formula & symmetry & system & method & remark & result & experiment \\
\hline
Ag$_{2}$Al$_{3}$ & P$\bar{3}$m1, no. 164 & - & GGA-PBE & - & density of states within about 0.2 eV of the Fermi energy 0.348 states/eV per atom & - \\
AuCu$_{2}$In$_{2}$ & P3m1, no. 156 & - & r²SCAN & - & density of states within about 0.2 eV of the Fermi energy 0.242 states/eV per atom & - \\
beta-NiZn & Pm-3m & - & optB88-vdW & - & density of states within about 0.2 eV of the Fermi energy 0.597 states/eV per atom; mean magnitude of the group velocity on the Fermi surface 4.800 10⁵ m/s; elastic constant C$_{11}$ 137.9 GPa; elastic constant C$_{12}$ 153.5 GPa; elastic constant C$_{44}$ 99.75 GPa & - \\
face-centered cubic Cd & - & - & DFT-LDA & - & density of states within about 0.2 eV of the Fermi energy 0.331 states/eV per atom; elastic constant C$_{11}$ 113.8 GPa; elastic constant C$_{12}$ 65.35 GPa; elastic constant C$_{44}$ 0.13 GPa & - \\
fcc Ag & - & - & revPBE & - & density of states within about 0.2 eV of the Fermi energy 0.261 states/eV per atom; mean magnitude of the group velocity on the Fermi surface 14.28 10⁵ m/s & - \\
AgInO$_{2}$ & P3m1, no. 156 & at 4 GPa & r²SCAN & - & density of states within about 0.2 eV of the Fermi energy 0.316 states/eV per atom; mean magnitude of the group velocity on the Fermi surface 1.280 10⁵ m/s & - \\
monoclinic OTi & C2/m, no. 12 & under biaxial strain of -3% in the (001) plane & GGA-PBE & doubtful: the average over energy may be far from the value at the Fermi level itself, and can even change the other way & density of states within about 0.2 eV of the Fermi energy 0.349 states/eV per atom & - \\
Al$_{2}$CoNi$_{2}$Ti & Amm2, no. 38 & - & AM05 & - & density of states within about 0.2 eV of the Fermi energy 0.646 states/eV per atom & - \\
AlGaNSb & P3m1, no. 156 & at the lattice parameters of InAlNSb & r2SCAN+SOC & - & density of states within about 0.2 eV of the Fermi energy 0.275 states/eV per atom & - \\
Al$_{4}$Cu$_{2}$Ni$_{3}$Pt & P3m1, no. 156 & - & GGA-PBE & - & density of states within about 0.2 eV of the Fermi energy 0.517 states/eV per atom & - \\
N$_{2}$NbTi & I4$_{1}$/amd, no. 141 & - & DFT-LDA & - & density of states within about 0.2 eV of the Fermi energy 0.453 states/eV per atom & - \\
Co2NiAl3 & P-3m1 & - & GGA-PBE & - & density of states within about 0.2 eV of the Fermi energy 0.454 states/eV per atom; spin polarization around the Fermi energy 18.42 %; maximum site-projected spin moment 0.524 Bohr magnetons & - \\
HfMoSi$_{4}$Ti$_{2}$ & Pmm2, no. 25 & - & GGA-PBEsol & - & density of states within about 0.2 eV of the Fermi energy 0.649 states/eV per atom & - \\
HfO$_{4}$Ta & P4/mmm, no. 123 & - & GGA-PBEsol & - & density of states within about 0.2 eV of the Fermi energy 0.717 states/eV per atom & - \\
Ba$_{2}$CoO$_{6}$W & Fm$\bar{3}$m, no. 225 & under biaxial strain of -0.75% in the (001) plane & GGA-PBEsol & - & density of states within about 0.2 eV of the Fermi energy 0.455 states/eV per atom; spin polarization around the Fermi energy -99.75 %; maximum site-projected spin moment 2.586 Bohr magnetons; strain energy per atom 0.867 meV/atom; avg. in-plane stress (+ = tension) -1.419 GPa & unstrained Ba2CoO6W (cubic double perovskite, rock-salt ordered, Fm-3m): ordered moment = 2 μB (powder, for Co, 2 K, neutron diffraction) \\
SSeTa & P$\bar{6}$m2, no. 187 & at the lattice parameters of ReSSe & rev-vdW-DF2 & - & density of states within about 0.2 eV of the Fermi energy 0.897 states/eV per atom & - \\
LiPd$_{3}$ & Pm$\bar{3}$m, no. 221 & at the lattice parameters of LiAu$_{3}$ & LDA (VWN) & - & density of states within about 0.2 eV of the Fermi energy 1.089 states/eV per atom; mean magnitude of the group velocity on the Fermi surface 2.840 10⁵ m/s & - \\
B2 AlRu & Pm$\bar{3}$m, no. 221 & - & PW91 & - & density of states within about 0.2 eV of the Fermi energy 0.814 states/eV per atom; mean magnitude of the group velocity on the Fermi surface 5.441 10⁵ m/s; VRH shear modulus G 105.0 GPa; Young's modulus E in the Hill approximation 269.0 GPa; elastic constant C$_{11}$ 316.8 GPa; elastic constant C$_{12}$ 148.5 GPa & shear modulus = 106 GPa (polycrystal, experimental column of Table 8), Young's modulus = 267 GPa (B2) \\
Ag$_{3}$Au$_{3}$Sn$_{2}$ & Pmm2, no. 25 & - & MS2 & - & density of states within about 0.2 eV of the Fermi energy 0.311 states/eV per atom & - \\
CoO$_{2}$Pd & R$\bar{3}$m, no. 166 & at the lattice parameters of CoNiO$_{2}$ & GGA-PBEsol & - & density of states within about 0.2 eV of the Fermi energy 0.890 states/eV per atom; mean magnitude of the group velocity on the Fermi surface 1.549 10⁵ m/s; spin polarization around the Fermi energy -49.71 %; maximum site-projected spin moment 0.472 Bohr magnetons & - \\
Ru3Pt2 & P-3m1 & on the lattice of Ru3Ni2 & LDA (VWN) & - & density of states within about 0.2 eV of the Fermi energy 1.122 states/eV per atom & - \\
Co$_{2}$I$_{2}$OSe & Pmm2, no. 25 & - & rev-vdW-DF2 & - & density of states within about 0.2 eV of the Fermi energy 1.019 states/eV per atom; spin polarization around the Fermi energy -55.49 %; maximum site-projected spin moment 0.854 Bohr magnetons & - \\
H$_{4}$ScTi & R$\bar{3}$m, no. 166 & - & GGA-PBEsol & - & density of states within about 0.2 eV of the Fermi energy 0.330 states/eV per atom & - \\
CrW3C2N2 & Fmm2 & -1.2% biaxial strain in the (001) plane & r²SCAN & - & density of states within about 0.2 eV of the Fermi energy 0.364 states/eV per atom; strain energy per atom 8.233 meV/atom; avg. in-plane stress (+ = tension) -11.51 GPa & - \\
CoPtSi$_{2}$ & Pmc2$_{1}$, no. 26 & under biaxial strain of +2.25% in the (001) plane, other dimensions fixed & optB88-vdW & - & density of states within about 0.2 eV of the Fermi energy 0.215 states/eV per atom & - \\
Ag$_{5}$CuSb$_{2}$ & Pm, no. 6 & - & DFT-LDA & - & density of states within about 0.2 eV of the Fermi energy 0.249 states/eV per atom & - \\
AuInTe2 & R3m & - & r²SCAN & - & density of states within about 0.2 eV of the Fermi energy 0.217 states/eV per atom; mean magnitude of the group velocity on the Fermi surface 3.928 10⁵ m/s & - \\
Co$_{3}$Ga$_{2}$Mn$_{3}$N$_{2}$ & Pmmm, no. 47 & - & GGA-PBEsol & - & density of states within about 0.2 eV of the Fermi energy 0.864 states/eV per atom; spin polarization around the Fermi energy -3.99 %; maximum site-projected spin moment 1.048 Bohr magnetons & - \\
AgAuInPd$_{3}$ & P3m1, no. 156 & - & GGA-PBE & - & density of states within about 0.2 eV of the Fermi energy 0.370 states/eV per atom & - \\
PtPd2NiSi2 & P-4m2 & -0.75% biaxial strain in the (100) plane & GGA-PBEsol & - & density of states within about 0.2 eV of the Fermi energy 0.481 states/eV per atom; strain energy per atom 1.306 meV/atom; avg. in-plane stress (+ = tension) -2.030 GPa & - \\
alpha-MnS & - & under biaxial strain of -1.2% in the (001) plane & rev-vdW-DF2 & not the ground state & density of states within about 0.2 eV of the Fermi energy 0.638 states/eV per atom; mean magnitude of the group velocity on the Fermi surface 5.486 10⁵ m/s; spin polarization around the Fermi energy -20.71 %; maximum site-projected spin moment 3.875 Bohr magnetons; strain energy per atom 2.820 meV/atom; avg. in-plane stress (+ = tension) -2.241 GPa & unstrained MnS (α, Fm-3m): ordered moment = 5 μB (for Mn, 4.2 K) \\
CoGe$_{2}$Pt$_{3}$Si$_{2}$ & Pm, no. 6 & - & rSCAN & - & density of states within about 0.2 eV of the Fermi energy 0.295 states/eV per atom & - \\